{"formula": "La2MgMnO6", "sg": "I4/m", "xc": "PBE", "cell volume per atom [Å3/atom]": 11.8}
{"formula": "Lu4Ta3Os9", "sg": "Pm-3m", "xc": "r2SCAN", "bulk modulus [GPa]": 225}
{"formula": "Th7C5", "sg": "Immm", "xc": "r2SCAN", "formation energy from the elements [eV per atom]": -0.35}
{"formula": "LaNi5P3", "sg": "Cmcm", "xc": "PBE", "total magnetic moment per atom [μB/atom]": 0.00}
{"formula": "KAcF4", "sg": "P4/mmm", "case": "element: F, temperature: 800, vacancies: 2", "xc": "PET-MAD, by classical dynamics", "remark": "the mean slope of a curved Arrhenius plot", "Ea for F diffusion (2% F-site vacancies, uMLIP-MD) [eV]": 0.75}
{"formula": "CuFeCl6", "sg": "R3", "xc": "r2SCAN+U+rVV10", "cell volume per atom [Å3/atom]": 22.3}
{"formula": "dolomite (CaMg(CO3)2)", "lab value": "volume 10.69 Å³/atom (diffraction)", "xc": "HSE06", "cell volume per atom [Å3/atom]": 10.7}
{"formula": "ordered Mg0.5Zn0.5Pd", "sg": "P4/mmm", "xc": "r2SCAN", "total magnetic moment per atom [μB/atom]": 0.00}
{"formula": "NaInTe2", "sg": "I4/mcm", "xc": "r2SCAN", "ε_elec from r2SCAN": 7.87}
{"formula": "Ga2S3", "sg": "C2/m", "lab value": "Ga2S3 (Cc): volume 21.34 Å³/atom (294 K, diffraction)", "xc": "r2SCAN", "cell volume per atom [Å3/atom]": 19.5}
{"formula": "CsMgFeS3", "sg": "Ama2", "xc": "r2SCAN linear response, mean field", "linear-response MFA antiferromagnetic transition temperature T_N [K]": 1819}
{"formula": "V5P3N", "sg": "P63/mcm", "xc": "r2SCAN", "formation energy from the elements [eV per atom]": -0.93}
{"formula": "KNaS", "sg": "Fddd", "xc": "HSEsol", "calculated band-gap energy [eV]": 3.33}
{"formula": "BaOsCl6", "sg": "P-1", "xc": "r2SCAN+rVV10", "total magnetic moment per atom [μB/atom]": 0.00}
{"formula": "CsKTe", "sg": "F-43m", "xc": "HSE06", "calculated band-gap energy [eV]": 2.63}
{"formula": "MnNb3S6", "sg": "P6322", "xc": "r2SCAN+rVV10", "cell volume per atom [Å3/atom]": 18.1}
{"formula": "SrPb2(PF6)F5", "sg": "P1", "case": "gap: HSE06, wavelength: 589, thickness: 500", "xc": "an independent-particle absorption spectrum (r2SCAN+rVV10, shifted to HSE06's gap)", "constringence": 51.3}
{"formula": "VOs", "sg": "Pm-3m", "xc": "PBEsol", "calculated density [g/cc]": 15.01, "DOS at EF [per eV per atom]": 1.34}
{"formula": "Si", "sg": "P41212", "lab value": "Si (phase not stated): band gap 1.12 eV (298 K, indirect, bulk)", "xc": "r2SCAN", "calculated band-gap energy [eV]": 1.41}
{"formula": "WCoGa8", "sg": "Pm-3m", "xc": "r2SCAN", "calculated density [g/cc]": 7.38, "formation energy with respect to competing phases [meV atom⁻¹]": 51, "cohesive energy (E_coh) [eV per atom]": 3.61, "DOS at EF [per eV per atom]": 0.33}
{"formula": "Y3Co4", "sg": "Amm2", "xc": "PBE", "formation energy from the elements [eV per atom]": -0.18}
{"formula": "Rb2Ce2ZnTe5", "sg": "Cmcm", "xc": "r2SCAN+rVV10", "calculated band-gap energy [eV]": 0.97}
{"formula": "GdPdCd", "sg": "P-62m", "lab value": "net moment 2.43 μB/atom (give or take 0.1, in a field of 5 T, at 4.2 K, by magnetisation measurements)", "xc": "r2SCAN", "total magnetic moment per atom [μB/atom]": 2.50}
{"formula": "Na4NiOF4", "sg": "P4/nmm", "xc": "r2SCAN", "maximum atomic magnetic moment μ_max [Bohr magnetons]": 1.59, "magnetic polarization J [T]": 0.00, "min(E_non-FM) − EFM [meV per magnetic atom]": -75}